DFT results

At the PBE level, a (001)-oriented pyrite-type palladium diarsenide surface (d_slab = 12.2 Å) shows a work function φ of 4.9 eV.
According to PBE, a (11-20)-oriented trigonal VCrMo2N4 surface [#164] (d_slab = 4.2 Å) (remark: doubtful) has a work function φ of 4.0 eV.
At the PBE level, a (100)-oriented monoclinic Li2Au5 surface [#12] (d_slab = 4.7 Å) shows a work function φ of 4.9 eV.
According to r²SCAN, a (100)-oriented orthorhombic K2Au3 surface [#71] (d_slab = 9.7 Å) has a work function φ of 2.9 eV.
At the PBE+D3 level, the (100) surface of BiCuSeO [P4/nmm] (5.9 Å film) shows a work function φ of 4.0 eV.
According to LDA, an atomically thin sheet of hexagonal tantalum diselenide (TaSe2) [#194] (5 layers thick) has a work function φ of 5.7 eV. In experiments on TaSe2 (P63/mmc), the work function is 5.5 eV (film, 4 layers, in-situ ultraviolet photoemission).
At the LDA level, an atomically thin sheet of monoclinic CuSb4AlTe8 [#12] (2 layers thick) shows a work function φ of 4.6 eV.
At the PW91 level, a (110)-oriented cubic TiMg surface [#221] (d_slab = 14.1 Å) shows a work function φ of 3.6 eV.